| Formula | Space group | System | Functional | Remark | Theoretical smallest valence-to-conduction band gap at the same k-point [eV] | measured |
|---|---|---|---|---|---|---|
| monoclinic BrF5Li6 | P2/m, monoclinic | under an applied pressure of 4 GPa | rev-vdW-DF2 | - | 3.492 | - |
| orthorhombic AsIn4P3 | Amm2, orthorhombic | - | GW (G0W0 from PBE) | - | 0.840 | - |
| monoclinic ScGaAl2N4 (scandium gallium aluminum nitride) | Pm, monoclinic | - | GGA-PBE | - | 3.249 | - |
| rhombohedral BN | - | - | GW (G0W0 from PBE) | - | 6.430 | BN (hexagonal (layered), P63/mmc): smallest direct gap 6.42 eV (film, 300 K, photocurrent excitation spectroscopy) |
| triclinic Br7FTaY | P1, triclinic | - | r²SCANh | - | 2.481 | - |
| GeSe | - | atomically thin sheet, +1.6% in-plane uniaxial strain perpendicular to the shortest lattice vector, other dimensions fixed | GGA-PBE | - | 2.435 | - |
| rhombohedral CdZnO2 (cadmium zinc oxide) | R-3m, rhombohedral | in the MgZnO2 lattice | HSE | - | 2.247 | - |
| cubic Pb2AlTaO6 (lead aluminum tantalum oxide) | Fm-3m, cubic | - | PW91 | - | 2.752 | - |
| trigonal La2O3 (lanthanum oxide) | P-3m1, trigonal | - | GW (G0W0 from PBE) | - | 5.727 | La2O3 (C-form, Ia-3): optical gap 5.6 eV (film, onset of strong absorption, UV absorption edge) |
| tetragonal SrCaW2O8 (strontium calcium tungsten oxide) | I-4, tetragonal | under an applied pressure of 15 GPa | BLYP | - | 4.205 | - |
| trigonal ZnCdSe2 (zinc cadmium selenide) | P3m1, trigonal | +1.2% equibiaxial strain in (0001) | HSE | - | 1.679 | unstrained ZnCdSe2 (alloy, F-43m): band gap 2.1 eV (experimental value quoted from Adachi's 2009 compilation) |
| monoclinic GeS2Sb2Te2 | Cm, monoclinic | under an applied pressure of 1 GPa | HSE | doubtful: the gap is so narrow that the bands may be crossed or inverted | 0.162 | - |
| fluorite CaF2 | - | under an applied pressure of 2.5 GPa | B3LYP | - | 10.24 | CaF2 (fluorite, Fm-3m) at ambient pressure: smallest direct gap 11.7 eV (single crystal, Γ15-Γ1 interband transition, above exciton peak, reflection spectra) |
| Sn3GeO8 | I-42m | - | HSE06@PBE | - | 2.366 | - |
| HfTiSe6 (hafnium titanium selenide) | - | atomically thin sheet | HSE | - | 0.684 | - |
| monoclinic Ga2AlSb3 (gallium aluminum antimonide) | Cm, monoclinic | - | HSE06@PBE | - | 0.859 | - |